DFT results

- L10 iron platinum, lattice parameters set to RuPt values: DFT-HSE06 minimum optical phonon frequency ω_min at the Γ point (imaginary modes negative) 156.7 cm^-1
- BaO₃ [Aea2], external pressure of 5 GPa: optB88-vdW (remark: without LO-TO splitting) top zone-centre optical mode 859 cm^-1
- CaC2-type strontium acetylide, (100) plane strained biaxially by -0.5%: PET-OMat-S (machine-learned potential) atomic volume 19.1 Å³ per atom; vs measured: unstrained SrC2 (I4/mmm): volume = 19.09 Å³/atom (diffraction)
- KF (potassium fluoride) [Fm-3m], (111) plane strained biaxially by -0.8%: HLE16 calculated bandgap 8.79 eV; vs measured: unstrained KF (rock-salt, Fm-3m): band gap = 11.0 eV (approximate)